[r²SCAN] cubic Nb₃Sn (remark: doubtful: the cell is unstable against strain in DFT): C11 = 105.1 GPa, C12 = 203.0 GPa, C44 = 1.07 GPa; vs observed: C11 = 253.8 GPa (single crystal, 300 K, 24.5 at.% Sn, ultrasonic), C12 = 112.4 GPa (single crystal, 300 K, 24.5 at.% Sn, ultrasonic), C44 = 39.6 GPa (300 K)
[r²SCAN+D3(BJ)] SnH₂F₂ (C2/c), under 2 GPa (remark: doubtful): harmonic average of the effective mass of holes over crystal directions = 0.761 mₑ
[BEEF-vdW] Ag₂CuPO₄ (P1), uniaxially strained by +1.6% along [001]: electron effective mass m* = 0.91 mₑ
[SevenNet-0 (machine-learned potential)] BaCaNb₂O₆ (P4/mmm) (remark: without LO-TO splitting): highest Γ-point phonon frequency = 658 cm⁻¹
[HISS] Pb₄GeS₂Se₃ (R3̄m), -0.5% (112̄0) biaxial strain: calculated lowest direct bandgap = 0.808 eV
[vdW-DF3-opt2] Sc3RhCo2Ge3 (Amm2): density of states within about 0.2 eV of the Fermi energy = 0.497 states/eV per atom
[SevenNet-0 (machine-learned potential)] Cu₂Cr₃NbS₈ (R3̄m): C44 = 29.41 GPa, polycrystalline Poisson's ratio ν (Hill average) = 0.342, longitudinal acoustic velocity (polycrystalline average) = 5.641 km s⁻¹, v_t (polycrystal) = 2.765 km s⁻¹, Debye temperature from elastic constants = 354.8 K
[HSE06] Li₂FeAlO₄ (Pmn2₁): largest on-site spin moment = 4.129 μ_B
[rMGGAC] Al2CS (P-4m2): electron effective mass m* = 0.28 mₑ
[rVV10] C₁₀H₁₂N₂O₄ (P1̄): calculated bandgap = 4.04 eV
[MACE-MPA-0 (machine-learned potential)] LaLuCu₂O₅ (Cm), uniaxially strained by +1.2% along [010]: strain energy = 0.960 meV/atom, uniaxial normal stress (compression negative) = 1.959 GPa
[BEEF-vdW] Mg₂HfZrRh₂Ga₂ (P4̄m2), ordered P4̄m2 structure with 33% unlike-atom pairs: calculated bandgap = 0.00 eV
[vdW-DF3-opt1] PdCuSn4 (P4/mmm), +1.5% uniaxial strain along [001]: calculated bandgap = 0.00 eV
[r²SCAN] Rh₄NiAl₅ (P4/mmm): density of states within about 0.2 eV of the Fermi energy = 0.344 states/eV per atom
[r²SCAN] Sc6Zn6SnGe2 (C2/m): density ρ = 5.655 g/cm³, ⟨d_NN⟩ = 2.651 Å, lattice parameter a = 7.730 Å, cell parameter along the b axis = 13.26 Å, c = 5.322 Å, ∠(a, c) of the conventional cell = 94.36 deg
[DD-r²SCANH] CaHgPH (P6₃mc): calculated bandgap = 1.35 eV